PET-OMat-S (machine-learned potential) run on LiBeP in #129 finished: volume = 13.0 Å³ per atom [expt.: volume 13.15 Å³/atom (diffraction)]
GGA-PBEsol run on KPtS6I in P312, +1.5% biaxial strain in the (10-10) plane finished: volume = 27.3 Å³ per atom
rVV10 run on SnSiTe in #129, +2.4% (001) biaxial strain, out-of-plane dimension fixed finished: density of states within about 0.2 eV of the Fermi level = 0.503 states/eV per atom, mean in-plane stress, positive in tension = 2.429 GPa
MACE-MPA-0 (machine-learned potential) run on Pb6SnSe7 in #139, under uniaxial strain of -2% in the [001] direction finished: volume = 29.4 Å³ per atom
GGA-PBE run on Tm3Co2Si3 in #63 finished: energy of formation = -0.77 eV per atom
GGA-PBEsol run on CdZn2O3 in #8 finished: volume = 13.2 Å³ per atom
mBJ run on GeHf2N4 in #6 finished: mean electron mass = 0.49 electron masses
GGA-PBE run on KTi2TaO6 in #99, same cell size and shape as KSc2TaO6 (remark: doubtful) finished: largest spin moment on one atom = 1.197 μB
GGA-PBEsol run on L10 NiPt in P4/mmm finished: density of states within about 0.2 eV of the Fermi level = 1.521 states/eV per atom, mean Fermi velocity = 3.192 10⁵ m/s, spin polarisation near the Fermi level = -59.15 %, largest spin moment on one atom = 0.799 μB [expt.: Ni0.5Pt0.5 (alloy, Fm-3m): ordered moment 0.28 μB (for Ni, magnetic diffuse neutron scattering)]
GGA-PBEsol run on MnCoPdCu in Pmm2 finished: density of states within about 0.2 eV of the Fermi level = 0.820 states/eV per atom, mean Fermi velocity = 2.939 10⁵ m/s, spin polarisation near the Fermi level = -60.22 %, largest spin moment on one atom = 3.497 μB
GGA-PBEsol run on A15 Nb3Si in Pm-3n, at 6 GPa finished: volume = 15.7 Å³ per atom [expt.: Nb3Si (Pm-3m) at ambient pressure: volume 18.79 Å³/atom (diffraction)]
SevenNet-0 (machine-learned potential) run on TaVN2 in #174 (remark: without LO-TO splitting) finished: top optical phonon = 545 cm⁻¹